Simulation summary

ordered RuGe₀.₇₅Si₀.₂₅ (space group R3) was studied in LDA (remark: doubtful: the gap is so narrow that the bands may be crossed or inverted), where its calculated smallest direct gap equals 0.246 eV. Within HSE06@PBE, ordered In₀.₂₅Ga₀.₂₅Al₀.₅N (space group P-42m) ([110]–[001] shear strain: +2.25%) is found to have a calculated smallest direct gap of 3.100 eV. Within PBE0@PBE, MgCd₂SSe₂ (space group Imm2) is found to have a calculated smallest direct gap of 2.687 eV. Within PBE0, scandium orthoniobate (ScNbO₄) (space group P-4m2) (at a pressure of 6 GPa) is found to have a calculated smallest direct gap of 4.309 eV. In experiments on ScNbO4 (P2/c), the optical gap is 4.8 eV (from a fit with excitons, not a Tauc plot, at room temperature, by diffuse reflectance, on a powder). ordered CdS₀.₄Se₀.₂Te₀.₄ (space group I-4m2) (+2.4% uniaxial deformation along [001]) was studied in HSE06+D3(BJ), where its calculated smallest direct gap equals 1.146 eV. Within HSE06@PBE, a free-standing 2D crystal of ordered Cd₀.₇₅Zn₀.₂₅Br₂ is found to have a calculated smallest direct gap of 4.688 eV. Within HSE06@PBE, LaYAl₂O₆ (space group I-42m) is found to have a calculated smallest direct gap of 5.422 eV. Within PBEsol, TiC₃O₈ (space group Cmmm) is found to have a calculated smallest direct gap of 1.259 eV. ordered BaZr₀.₅Ti₀.₅O₃ (space group Pmm2) (+0.5% isotropic strain within the (010) plane) was studied in vdW-DF-cx, where its calculated smallest direct gap equals 2.740 eV. Within rev-vdW-DF2, Mg₂Sb₂Te₅ (space group P-3m1) (remark: doubtful: the gap is so narrow that the bands may be crossed or inverted) is found to have a calculated smallest direct gap of 0.327 eV. ordered Ga₀.₅Al₀.₅N (space group P3m1) (-2.25% uniaxial deformation along [0001]) was studied in HSE06@PBE, where its calculated smallest direct gap equals 4.086 eV. MgCd₂Zn₃Se₆ (space group P31m) (+2.4% axial strain along [1-100] at fixed cross-section) was studied in LDA, where its calculated smallest direct gap equals 0.905 eV.